First-principles data

HISS run on orthorhombic IrPdSi2 (Pmn2_1) finished: calculated band gap = 0.00 eV
PBEsol run on tetragonal TlLaF4 (P4/mmm) finished: calculated band gap = 3.88 eV
r2SCAN run on orthorhombic Ba5Se4Te (Immm), using the Pb5Se4Te cell parameters finished: calculated band gap = 1.59 eV
HSE06 run on rhombohedral InAlPSb (R3m) finished: calculated band gap = 0.18 eV
r2SCAN+rVV10 run on tetragonal LiLaOS (P4/nmm) finished: calculated band gap = 3.64 eV
HSE06 run on tetragonal K2HgSe2 (I4/mmm) finished: calculated band gap = 2.50 eV
r2SCAN run on orthorhombic SnSi3O8 (Pmmm) finished: calculated band gap = 4.04 eV
vdW-DF2 run on CoPSe (P213), on the lattice of RhPSe finished: calculated band gap = 0.48 eV
PBEsol run on tetragonal Mg4PtCu (I422) finished: calculated band gap = 0.00 eV
HSE06+D3 run on orthorhombic SiHF3 (trifluorosilane) (Cmc2_1), at p = 4.5 GPa finished: calculated band gap = 10.19 eV
TASK run on hexagonal BaPdO3 (P6_3/mmc) finished: calculated band gap = 1.88 eV
HSE06 run on rhombohedral Ti2Pd2GeSi (R3m), +1.2% (0001) biaxial strain finished: calculated band gap = 0.93 eV
evGW0@r2SCAN run on rhombohedral Mg2SSe (R-3m), +1% (0001) biaxial strain finished: calculated band gap = 3.64 eV
HSE06 run on tetragonal LiCuIn2Se4 (I-42m) finished: calculated band gap = 1.36 eV [expt.: LiCuIn2Se4 (alloy, I-42d): band gap = 1.5 eV]
HSE06 run on ZnAsP (Cm) finished: calculated band gap = 0.00 eV
HSE06 run on rhombohedral CdHg2Zn2S5 (R3m) finished: calculated band gap = 1.28 eV
r2SCAN run on orthorhombic CaPtPb2O6 (Cmmm), at p = 7.5 GPa finished: calculated band gap = 0.00 eV
HSE06 run on tetragonal AgAl3As2Te2 (P-4m2), -1.6% (100) biaxial strain finished: calculated band gap = 1.40 eV
HSE06 run on tetragonal Ba2AuSb (P4/mmm), using the Sr2AuSb cell parameters finished: calculated band gap = 0.00 eV
HSE06 run on TiSiC2 (P-4m2), +0.8% uniaxial strain along [100] finished: calculated band gap = 1.68 eV
evGW0@r2SCAN run on hexagonal La2O3 (P-3m1), +1.2% shear strain between [0001] and [11-20] finished: calculated band gap = 5.71 eV [expt.: unstrained La2O3 (P-3m1): band gap = 6.0 eV (approximate)]
HSE06 run on orthorhombic Sr2HfSe4 (Pbam), using the Sr2HfS4 cell parameters finished: calculated band gap = 1.55 eV
LAK run on L12 Mn3Ge (Pm-3m), +2% biaxial (001) strain at constant perpendicular cell length finished: calculated band gap = 0.00 eV [expt.: unstrained Mn3Ge (phase not stated): band gap = 0 eV (a metal, no gap)]
HISS run on Au2InAlSe4 (I-4) finished: calculated band gap = 0.85 eV